CuAg₃Au₄ in I4/mmm, tetragonal was studied in DFT (r2SCAN), where its partial DOS of Cu 3d states at EF per eV and Cu atom equals 0.091, its partial DOS of Ag 4d states at EF per eV and Ag atom equals 0.041 and its partial DOS of Au 5d states at EF per eV and Au atom equals 0.082.

As measured, KNaSO4 (P3m1) has a refractive index of 1.49 (powder, at 589 nm, in the basal plane, grain immersion) and a refractive index of 1.494 (powder, at 589 nm, along c, grain immersion). Within r²SCAN shifted to the HSE06 gap, KNaSO₄ in P3m1, trigonal is found to have an ordinary index no at 589 nm (E ⊥ c) of 1.54 and a refractive index at 589 nm for light polarized along c of 1.55.

Within r²SCAN+U, NiGaTeO₆ in P3̄1c, trigonal is found to have a bulk elastic modulus of 154 GPa.

Within DFT (r2SCAN), AcVO₄ in I4₁/amd, tetragonal is found to have a V/N of 16.3 Å³/atom.

Bi₂AmO₄I in P4/mmm, tetragonal was studied in r²SCAN shifted to the HSE06 gap, where its calculated offset of the absorption onset above the band gap equals 1.49 eV, its direct absorption onset at α = 10 μm⁻¹ equals 3.94 eV, its optical absorption coefficient for vertical transitions at a wavelength of 589 nm equals 0.27 per μm and its ideal solar conversion efficiency of a 0.5 micron thick PV cell without phonon-assisted absorption equals 8.7 %.

SrAgPdF₆ in P3̄1c, trigonal was studied in DFT (r2SCAN), where its mean atoms-in-molecules (AIM) charge on Ag equals 0.97 e, its mean atoms-in-molecules (AIM) charge on Sr equals 1.75 e, its mean atoms-in-molecules (AIM) charge on Pd equals 1.48 e and its mean atoms-in-molecules (AIM) charge on F equals -0.70 e.

Within hybrid DFT (HSE06), Y₂I₂Cl in C2/m, monoclinic is found to have a calculated Eg (direct) of 1.15 eV, a calculated Eg^SOC of 0.97 eV and a calculated spin-orbit-corrected direct band-gap energy of 1.15 eV.

C₂₂H₃₀N₄O₆ in P1̄, triclinic was studied in r²SCAN+rVV10, where its conduction-band effective mass 21° off the bc-plane normal equals 11 m_e and its conduction-band effective mass at 15° to the b direction equals 23 m_e.

Within r²SCAN with spin–orbit coupling, K₂CdZn₂Te₄ in C2/m, monoclinic is found to have a spin splitting of the valence band of 0.00 meV, a coefficient α of the SOC-induced valence-band spin splitting of 0.00 eV Å, a spin splitting ΔCB of 0.00 meV and a conduction-band spin-splitting coefficient α of 0.00 eV Å.

Within DFT (r2SCAN), CuAg₄Au₅ in P4/mmm, tetragonal is found to have a L* value of 90, a CIE 1976 a* coordinate of 1, a CIELAB b* of 29 and a CIE 1976 a,b chroma of 29.

Within DFT (r2SCAN), Y₅Mg₄Ga in P4/mmm, tetragonal is found to have a density of states at the Fermi energy of 0.72 per eV per atom.

Within r²SCAN+rVV10, Cs₃Ag₂CaBr₉ in P3̄m1, trigonal is found to have a small-sphere absorption in water over the 400–700 nm range of 7.6 μm²/μm³ and a small-sphere absorption in water over the 700–1350 nm range of 20 μm²/μm³.